Sc4SbTe4 (C2/m), -1% [001] uniaxial strain
functional: DFT (r2SCAN)
a-axis lattice constant: 13.81 Å
b lattice parameter: 4.148 Å
cell length c: 10.09 Å
theoretical density: 5.374 g/cm3
average distance from each atom to its closest neighbor: 2.910 Å
smallest first-neighbour distance of tellurium: 2.896 Å

ordered Sn0.125Ge0.25Si0.625 (R3m)
functional: DFT (r2SCAN)
a-axis lattice constant: 3.985 Å
cell length c: 39.14 Å
theoretical density: 3.743 g/cm3
average distance from each atom to its closest neighbor: 2.396 Å

Pd3CdMgSi (R3m)
functional: DFT (r2SCAN)
a-axis lattice constant: 5.467 Å
cell length c: 11.24 Å
theoretical density: 8.287 g/cm3
average distance from each atom to its closest neighbor: 2.567 Å
mean Mg–neighbor distance (16 nearest neighbors): 3.073 Å

PbIn2GeTe2 (Cm), +2% biaxial strain parallel to (001)
functional: rVV10
a-axis lattice constant: 7.948 Å
b lattice parameter: 4.587 Å
cell length c: 12.54 Å
theoretical density: 5.681 g/cm3
average distance from each atom to its closest neighbor: 2.834 Å
smallest first-neighbour distance of germanium: 2.685 Å

antiperovskite InLa3O, pressurized to 1.5 GPa
functional: DFT (r2SCAN)
a-axis lattice constant: 5.051 Å
theoretical density: 7.054 g/cm3
average distance from each atom to its closest neighbor: 2.735 Å
smallest first-neighbour distance of oxygen: 2.526 Å
longest O–neighbour distance in the first coordination sphere: 2.526 Å
ΔV/V_0: -2.020 %
measured: InLa3O (Pm-3m) at ambient pressure: a = 5.072 Å (X-ray powder diffraction)

ordered Cd0.2Zn0.8O (R3m), +2% biaxial strain parallel to (0001)
functional: hybrid DFT (HSE06)
a-axis lattice constant: 3.357 Å
cell length c: 40.03 Å
theoretical density: 5.788 g/cm3
average distance from each atom to its closest neighbor: 1.995 Å
smallest first-neighbour distance of oxygen: 1.961 Å
longest O–neighbour distance in the first coordination sphere: 2.216 Å

AlGa3InN5 (R3m)
functional: hybrid DFT (HSE06)
a-axis lattice constant: 3.226 Å
cell length c: 39.80 Å
theoretical density: 5.847 g/cm3
average distance from each atom to its closest neighbor: 1.943 Å
smallest first-neighbour distance of gallium: 1.919 Å
longest Ga–neighbour distance in the first coordination sphere: 1.972 Å

CuC2NH2Br (P-1), +1.2% biaxial strain parallel to (010)
functional: r²SCAN+D3(BJ)
a-axis lattice constant: 3.832 Å
b lattice parameter: 6.785 Å
cell length c: 7.826 Å
theoretical density: 3.256 g/cm3
average distance from each atom to its closest neighbor: 1.446 Å
smallest first-neighbour distance of hydrogen: 1.082 Å
measured: CuC2NH2Br (P-1): a = 3.901, b = 6.928, c = 7.731 Å (120 K, X-ray diffraction, on the paper's own axes)

Al3NiIr2Ti3 (P-62m)
functional: DFT (r2SCAN)
a-axis lattice constant: 7.112 Å
cell length c: 3.021 Å
theoretical density: 8.380 g/cm3
average distance from each atom to its closest neighbor: 2.547 Å
smallest first-neighbour distance of aluminum: 2.405 Å
longest Al–neighbour distance in the first coordination sphere: 2.405 Å

Au3Pt2 (R-3m), +2% biaxial strain parallel to (0001)
functional: DFT (r2SCAN)
a-axis lattice constant: 2.897 Å
cell length c: 34.61 Å
theoretical density: 19.42 g/cm3
average distance from each atom to its closest neighbor: 2.839 Å
smallest first-neighbour distance of gold: 2.837 Å
longest Au–neighbour distance in the first coordination sphere: 2.897 Å

CuCaTeF (P4/nmm), +0.75% biaxial strain parallel to (001)
functional: hybrid DFT (HSE06)
a-axis lattice constant: 4.115 Å
cell length c: 9.100 Å
theoretical density: 5.392 g/cm3
average distance from each atom to its closest neighbor: 2.531 Å
smallest first-neighbour distance of tellurium: 2.666 Å
longest Te–neighbour distance in the first coordination sphere: 2.666 Å

GaCuRhTi (F-43m), +2.4% biaxial strain parallel to (111)
functional: DFT (r2SCAN)
a-axis lattice constant: 6.105 Å
theoretical density: 8.303 g/cm3
average distance from each atom to its closest neighbor: 2.546 Å
smallest first-neighbour distance of gallium: 2.528 Å
longest Ga–neighbour distance in the first coordination sphere: 2.681 Å
(111) out-of-plane strain: -1.806 %

zincblende quicklime
functional: DFT (r2SCAN)
a-axis lattice constant: 5.213 Å
theoretical density: 2.629 g/cm3
average distance from each atom to its closest neighbor: 2.257 Å
mean Ca–neighbor distance (4 nearest neighbors): 2.257 Å
measured: CaO (lime, cubic, Fm-3m): density = 3.4 g/cm³

Al2B4N3P3 (C222), +3% [100] uniaxial strain
functional: DFT (r2SCAN)
a-axis lattice constant: 4.638 Å
b lattice parameter: 13.39 Å
cell length c: 4.003 Å
theoretical density: 3.101 g/cm3
average distance from each atom to its closest neighbor: 1.774 Å
smallest first-neighbour distance of phosphorus: 2.037 Å

In2SbBi (I-42d)
functional: DFT (r2SCAN)
a-axis lattice constant: 6.656 Å
cell length c: 13.30 Å
theoretical density: 6.314 g/cm3
average distance from each atom to its closest neighbor: 2.865 Å

cubic BaFeO3 (Pm-3m), at 1.5 GPa
functional: DFT (r2SCAN)
a-axis lattice constant: 3.927 Å
theoretical density: 6.611 g/cm3
average distance from each atom to its closest neighbor: 2.126 Å
smallest first-neighbour distance of barium: 2.777 Å
longest Ba–neighbour distance in the first coordination sphere: 2.777 Å
ΔV/V_0: -0.912 %
measured: BaFeO3 (cubic perovskite, Pm-3m) at ambient pressure: a = 3.97 Å (powder); BaFeO3 (perovskite type) at ambient pressure: density = 6.303 g/cm³ (X-ray cell volume)

smithsonite (ZnCO3) (R-3c), at 6 GPa
functional: DFT (r2SCAN)
a-axis lattice constant: 4.610 Å
cell length c: 14.60 Å
theoretical density: 4.649 g/cm3
average distance from each atom to its closest neighbor: 1.439 Å
smallest first-neighbour distance of carbon: 1.281 Å
longest C–neighbour distance in the first coordination sphere: 1.281 Å
measured: ZnCO3 (R-3c) at ambient pressure: density = 4.4 g/cm³ (298 K); ZnCO3 (smithsonite, R-3c) at ambient pressure: a = 4.653 Å

GaAl2N3 (P63mc), at 4 GPa
functional: DFT (r2SCAN)
a-axis lattice constant: 3.113 Å
cell length c: 15.07 Å
theoretical density: 4.351 g/cm3
average distance from each atom to its closest neighbor: 1.889 Å
smallest first-neighbour distance of aluminum: 1.881 Å
longest Al–neighbour distance in the first coordination sphere: 1.888 Å

antifluorite magnesium silicide, -2% biaxial strain parallel to (111)
functional: DFT (r2SCAN)
a-axis lattice constant: 6.261 Å
theoretical density: 2.076 g/cm3
average distance from each atom to its closest neighbor: 2.697 Å
smallest first-neighbour distance of silicon: 2.697 Å
longest Si–neighbour distance in the first coordination sphere: 2.754 Å
(111) out-of-plane strain: 0.824 %
measured: unstrained Mg2Si (antifluorite, Fm-3m): a = 6.338 Å (298 K); unstrained Mg2Si (cubic, Fm-3m): density = 1.94 g/cm³ (298 K)

Li2AlBS4 (I-4)
functional: hybrid DFT (HSE06)
a-axis lattice constant: 5.458 Å
cell length c: 9.273 Å
theoretical density: 2.163 g/cm3
average distance from each atom to its closest neighbor: 2.102 Å

Pb3ZrSr4O12 (P-1), -0.8% biaxial strain parallel to (010)
functional: DFT (r2SCAN)
a-axis lattice constant: 5.804 Å
b lattice parameter: 5.998 Å
cell length c: 8.251 Å
theoretical density: 7.258 g/cm3
average distance from each atom to its closest neighbor: 2.202 Å
smallest first-neighbour distance of strontium: 2.474 Å

SnAlTe3 (P-31m), +1% biaxial strain parallel to (0001)
functional: r²SCAN+rVV10
a-axis lattice constant: 7.206 Å
cell length c: 7.275 Å
theoretical density: 5.365 g/cm3
average distance from each atom to its closest neighbor: 2.784 Å
smallest first-neighbour distance of tellurium: 2.775 Å
longest Te–neighbour distance in the first coordination sphere: 2.859 Å

AgPd2Ca2 (Immm)
functional: DFT (r2SCAN)
a-axis lattice constant: 4.486 Å
b lattice parameter: 5.776 Å
cell length c: 8.412 Å
theoretical density: 6.108 g/cm3
average distance from each atom to its closest neighbor: 2.794 Å

SnCdCuAgSeS3 (P1), +1.5% biaxial strain parallel to (010)
functional: DFT (r2SCAN)
a-axis lattice constant: 5.723 Å
b lattice parameter: 5.552 Å
cell length c: 7.219 Å
theoretical density: 5.031 g/cm3
average distance from each atom to its closest neighbor: 2.410 Å
smallest first-neighbour distance of tin: 2.451 Å